Calculated properties

Crystal & Space group & Case & Method & Mean atomic volume [Å³/atom] & experiment \\
\hline
Al3GaN4 & P3m1 & +1.5% (0001) biaxial strain & MACE-MPA-0 (machine-learned potential) & 11.2 & - \\
C11b NbSi2 & - & -0.5% (001) biaxial strain & DFT (LDA) & 14.2 & unstrained NbSi2 (P6222): volume = 14.60 Å³/atom (diffraction) \\
HfZr3O8 & P-4m2 & +3.6% uniaxial strain along [001] & PET-OMat-S (machine-learned potential) & 11.8 & - \\
BaPbP & P-6m2 & - & DFT-PBEsol & 31.2 & - \\
GeSi & Cm & +1.2% (001) biaxial strain & SevenNet-0 (machine-learned potential) & 22.2 & - \\
KO3Ti & P4mm & - & PW91 & 15.5 & - \\
Nb3Ta & Fm-3m & - & DFT-PBEsol & 17.5 & - \\
Al2B4N3P3 & Cm & -3% biaxial strain in the (001) plane & PBE+D3(BJ) & 12.1 & - \\
BaAgFeF6 & P-31c & - & PBE+U & 17.9 & - \\
AgAuS & Fddd & +2.4% (001) biaxial strain & DFT-PBEsol & 20.3 & - \\
Ga2In2SeTe3 & Fmm2 & under an applied pressure of 6 GPa & LAK & 27.4 & - \\
Hf2V2GeSi & P4mm & - & DFT-PBEsol & 15.8 & - \\